First-principles data

At the PBEsol level, HfSb in P2_13 shows an E_f of -0.62 eV per atom.
At the r2SCAN level, Bi3Pd2YSr in Pmm2 shows an E_f of -0.77 eV per atom.
At the r2SCAN level, VCuCaOF6 in Ima2 shows an E_f of -2.97 eV per atom.
According to r2SCAN, Ru3VGe2 in P4/nmm has an E_f of -0.33 eV per atom.
At the r2SCAN+U+rVV10 level, VSn2O6 in P2_1 shows an E_f of -2.13 eV per atom.
At the r2SCAN level, Pd2Ni in P-3m1 shows an E_f of -0.02 eV per atom.
According to r2SCAN, scandium monosilicide (ScSi) in Cmcm has an E_f of -0.73 eV per atom.
According to r2SCAN+rVV10, GaCu5O3S in P2_1/c has an E_f of -0.80 eV per atom.
According to r2SCAN, ScHfSi in Amm2 has an E_f of -0.57 eV per atom.
According to r2SCAN, Mg3MoN4 in P63mc has an E_f of -0.99 eV per atom.
According to r2SCAN, RuBa3O5 in Cmmm has an E_f of -2.41 eV per atom.
At the r2SCAN level, Ba2GeSiP4 in Pbca shows an E_f of -0.76 eV per atom.
According to r2SCAN, NbTiMg2O5N in P1 has an E_f of -2.73 eV per atom.
According to r2SCAN+rVV10, Ru2Pd3Sb5 in I4/mmm has an E_f of -0.14 eV per atom.
According to r2SCAN+rVV10, Mo2ZrO7 in P-1 has an E_f of -2.59 eV per atom.
At the r2SCAN+U level, karrooite (MgTi2O5) in Cmcm (no spin) shows an E_f of -3.27 eV per atom. In experiments on MgTi2O5 (Cmcm), the formation enthalpy is -2509 kJ/mol (298 K, NIST-JANAF thermochemical tables).
According to r2SCAN, NbTiAgSrO6 in R3 has an E_f of -2.76 eV per atom.
At the PBEsol level, FeWSi in F-43m shows an E_f of -0.36 eV per atom.
At the r2SCAN level, Mn3CaGe in Pmma shows an E_f of -0.34 eV per atom.
At the r2SCAN+rVV10 level, CoC4 in P-3m1 shows an E_f of 0.30 eV per atom.
At the r2SCAN+rVV10 level, HfO4C in P-1 shows an E_f of -2.56 eV per atom.
At the r2SCAN level, Be2CdO3 in Imm2 shows an E_f of -2.27 eV per atom.
At the r2SCAN level, GaZr3N5 in C2/m shows an E_f of -1.50 eV per atom.
According to r2SCAN, HfTbNa3O5 in P2/c has an E_f of -2.91 eV per atom.
According to r2SCAN+rVV10, TcMoBr7 in P-1 has an E_f of -0.62 eV per atom.
According to r2SCAN, MgPtAl in P63/mmc has an E_f of -0.86 eV per atom.
According to r2SCAN+U, V2GaO4 in Cm has an E_f of -2.37 eV per atom.
At the r2SCAN+rVV10 level, V2ZrS5 in P-1 shows an E_f of -1.41 eV per atom.
According to r2SCAN+U, Cu2Mn(PO4)2 in P-1 has an E_f of -1.93 eV per atom.
At the r2SCAN level, Sc2NbO5 in P21/c shows an E_f of -3.41 eV per atom.
At the r2SCAN level, Li3B4O6N in R3 shows an E_f of -2.25 eV per atom.
According to r2SCAN, ZnAl2Se4 in I-4 has an E_f of -0.99 eV per atom.